First-principles data

formula, space group, measured, theory, result
LaRu₂GeP, I4mm, -, SevenNet-0 (machine-learned potential), elastic constant C44 26.14 GPa; Poisson's ratio (Hill average) 0.364; longitudinal speed of sound in a polycrystal 4.513 km/s; transverse speed of sound in a polycrystal 2.087 km/s; elastic Debye temperature 264.3 K
MgTi₂Cr, P4/mmm, -, HISS, elastic constant C44 48.99 GPa
ZrAl2Si2, P-3m1, -, PET-MAD-S 1.6 (machine-learned potential), elastic constant C44 64.68 GPa; Poisson's ratio (Hill average) 0.347; longitudinal speed of sound in a polycrystal 6.313 km/s; transverse speed of sound in a polycrystal 3.059 km/s; elastic Debye temperature 389.4 K
LaTi₂PdAu, I4mm, -, MACE-MPA-0 (machine-learned potential), elastic constant C44 7.91 GPa; Poisson's ratio (Hill average) 0.455; longitudinal speed of sound in a polycrystal 3.587 km/s; transverse speed of sound in a polycrystal 1.032 km/s; elastic Debye temperature 125.5 K
Ca₂PdIn, P4/mmm, -, PET-MAD-S 1.6 (machine-learned potential), elastic constant C44 29.97 GPa; Poisson's ratio (Hill average) 0.297; longitudinal speed of sound in a polycrystal 3.898 km/s; transverse speed of sound in a polycrystal 2.095 km/s; elastic Debye temperature 239.1 K
Ca₂HgO₃, R-3m, -, MACE-MPA-0 (machine-learned potential), elastic constant C44 6.71 GPa; Poisson's ratio (Hill average) 0.368
RaMgSbH, P3m1, -, PET-MAD-S 1.6 (machine-learned potential), elastic constant C44 19.02 GPa; Poisson's ratio (Hill average) 0.277; longitudinal speed of sound in a polycrystal 3.252 km/s; transverse speed of sound in a polycrystal 1.806 km/s; elastic Debye temperature 197.3 K
IrPt, R-3m, -, PET-OMAD-S (machine-learned potential), elastic constant C44 137.0 GPa; Poisson's ratio (Hill average) 0.284; longitudinal speed of sound in a polycrystal 4.707 km/s; transverse speed of sound in a polycrystal 2.583 km/s; elastic Debye temperature 351.4 K
ZrTi₅W₂Zn₄, I4/mmm, -, PET-OMat-S (machine-learned potential), elastic constant C44 58.47 GPa; Poisson's ratio (Hill average) 0.327; longitudinal speed of sound in a polycrystal 4.762 km/s; transverse speed of sound in a polycrystal 2.415 km/s; elastic Debye temperature 316.9 K
InSiTe₃, R-3, -, PET-OMAD-S+D3(BJ) (machine-learned potential), elastic constant C44 12.39 GPa; highest zone-centre vibration of the computed cell 481.2 cm⁻¹; Poisson's ratio (Hill average) 0.302
MgTi2B6, P6/mmm, -, PET-MAD-S 1.6 (machine-learned potential), elastic constant C44 183.0 GPa; Poisson's ratio (Hill average) 0.082; longitudinal speed of sound in a polycrystal 10.42 km/s; transverse speed of sound in a polycrystal 7.034 km/s; elastic Debye temperature 1112 K
BaRhCoP₂, I-4m2, -, SevenNet-0 (machine-learned potential), elastic constant C44 17.85 GPa; Poisson's ratio (Hill average) 0.346; longitudinal speed of sound in a polycrystal 4.067 km/s; transverse speed of sound in a polycrystal 1.972 km/s; elastic Debye temperature 245.6 K
Ga₅PAsSb₃, R3m, -, PET-OMat-S (machine-learned potential), elastic constant C44 27.75 GPa; Poisson's ratio (Hill average) 0.247; Vickers hardness (empirical estimate) 4.672 GPa; longitudinal speed of sound in a polycrystal 4.264 km/s; transverse speed of sound in a polycrystal 2.473 km/s; elastic Debye temperature 272.6 K
WMoO₆, R3m, -, MACE-MPA-0 (machine-learned potential), elastic constant C44 30.61 GPa; Poisson's ratio (Hill average) 0.341; longitudinal speed of sound in a polycrystal 5.644 km/s; transverse speed of sound in a polycrystal 2.774 km/s; elastic Debye temperature 379.1 K
HfAlSe, P4/nmm, -, MACE-MPA-0 (machine-learned potential), elastic constant C44 63.19 GPa; Poisson's ratio (Hill average) 0.281
CaAl₂Sb₂, R-3m, -, PET-OMAD-S (machine-learned potential), elastic constant C44 28.97 GPa; Poisson's ratio (Hill average) 0.249; longitudinal speed of sound in a polycrystal 4.631 km/s; transverse speed of sound in a polycrystal 2.676 km/s; elastic Debye temperature 291.9 K
CsKZn2P2, P-3m1, -, PET-OMat-S (machine-learned potential), elastic constant C44 12.95 GPa; Poisson's ratio (Hill average) 0.232; longitudinal speed of sound in a polycrystal 4.198 km/s; transverse speed of sound in a polycrystal 2.481 km/s; elastic Debye temperature 272.6 K
BaMgSbH, P3m1, -, PET-OMat-S (machine-learned potential), elastic constant C44 27.50 GPa; Poisson's ratio (Hill average) 0.203; longitudinal speed of sound in a polycrystal 3.762 km/s; transverse speed of sound in a polycrystal 2.296 km/s; elastic Debye temperature 254.7 K
Sr₂Zn, I4/mcm, -, PET-MAD-S 1.6 (machine-learned potential), elastic constant C44 5.49 GPa; Poisson's ratio (Hill average) 0.253; longitudinal speed of sound in a polycrystal 2.696 km/s; transverse speed of sound in a polycrystal 1.550 km/s; elastic Debye temperature 151.2 K
zinc metasilicate, R3c, -, PET-OMAD-S+D3(BJ) (machine-learned potential), elastic constant C44 134.0 GPa; Poisson's ratio (Hill average) 0.260; longitudinal speed of sound in a polycrystal 9.038 km/s; transverse speed of sound in a polycrystal 5.148 km/s; elastic Debye temperature 841.1 K
TiNiCuAl, F-43m, -, HSE12s, elastic constant C44 107.6 GPa; Poisson's ratio (Hill average) 0.303; longitudinal speed of sound in a polycrystal 6.370 km/s; transverse speed of sound in a polycrystal 3.388 km/s; elastic Debye temperature 480.4 K
In6AlN7, R3m, -, PBEsol, elastic constant C44 47.57 GPa; Poisson's ratio (Hill average) 0.326; Vickers hardness (empirical estimate) 8.430 GPa; longitudinal speed of sound in a polycrystal 5.753 km/s; transverse speed of sound in a polycrystal 2.922 km/s; elastic Debye temperature 397.4 K
Al4BAs5, R3m, -, GFN1-xTB (tight binding), elastic constant C44 21.40 GPa; Poisson's ratio (Hill average) 0.350; Vickers hardness (empirical estimate) 3.994 GPa; longitudinal speed of sound in a polycrystal 5.290 km/s; transverse speed of sound in a polycrystal 2.540 km/s; elastic Debye temperature 313.3 K
Sr₂CaO₃, P-3m1, -, PET-OMat-S (machine-learned potential), elastic constant C44 59.94 GPa; Poisson's ratio (Hill average) 0.231; longitudinal speed of sound in a polycrystal 6.127 km/s; transverse speed of sound in a polycrystal 3.623 km/s; elastic Debye temperature 469.9 K
SrFe₂PAs, I4mm, -, PET-OMAD-S (machine-learned potential), elastic constant C44 52.35 GPa; Poisson's ratio (Hill average) 0.251; longitudinal speed of sound in a polycrystal 4.857 km/s; transverse speed of sound in a polycrystal 2.799 km/s; elastic Debye temperature 363.1 K
MoRh, P4/mmm, -, PET-OMAD-S (machine-learned potential), elastic constant C44 171.8 GPa; Poisson's ratio (Hill average) 0.272; longitudinal speed of sound in a polycrystal 6.251 km/s; transverse speed of sound in a polycrystal 3.498 km/s; elastic Debye temperature 478.4 K
quartz (silica), P3₂21, "C44 58.2 GPa (experiment quoted from Kushibiki et al.), longitudinal speed of sound 6.05 km/s (quartz, isotropic average), transverse speed of sound 4.09 km/s (295 K, Voigt-Reuss-Hill average of measured elastic constants), Debye temperature 563 K (from elastic constants, acoustic-resonance spectroscopy)", PBEsol, elastic constant C44 52.52 GPa; longitudinal speed of sound in a polycrystal 5.650 km/s; transverse speed of sound in a polycrystal 3.916 km/s; elastic Debye temperature 540.6 K
InGa₃P₃Sb, P3m1, -, PBEsol, elastic constant C44 30.61 GPa; Poisson's ratio (Hill average) 0.273; Vickers hardness (empirical estimate) 5.416 GPa; longitudinal speed of sound in a polycrystal 4.906 km/s; transverse speed of sound in a polycrystal 2.742 km/s; elastic Debye temperature 317.6 K
BeMg₃S₂Se₂, R3m, -, PET-OMAD-S (machine-learned potential), elastic constant C44 13.15 GPa; Poisson's ratio (Hill average) 0.349; longitudinal speed of sound in a polycrystal 5.319 km/s; transverse speed of sound in a polycrystal 2.563 km/s; elastic Debye temperature 306.3 K
Ba₃In₄O₉, R32, -, PBEsol, elastic constant C44 25.74 GPa; Poisson's ratio (Hill average) 0.335; longitudinal speed of sound in a polycrystal 5.006 km/s; transverse speed of sound in a polycrystal 2.496 km/s; elastic Debye temperature 335.9 K
GaBP2, R3m, -, PET-OMAD-S+D3(BJ) (machine-learned potential), elastic constant C44 58.59 GPa; Poisson's ratio (Hill average) 0.256; Vickers hardness (empirical estimate) 9.947 GPa; longitudinal speed of sound in a polycrystal 7.177 km/s; transverse speed of sound in a polycrystal 4.108 km/s; elastic Debye temperature 549.1 K
SrPb₂SnO, P4/mmm, -, MACE-MPA-0 (machine-learned potential), elastic constant C44 20.61 GPa; Poisson's ratio (Hill average) 0.319; longitudinal speed of sound in a polycrystal 3.185 km/s; transverse speed of sound in a polycrystal 1.642 km/s; elastic Debye temperature 185.1 K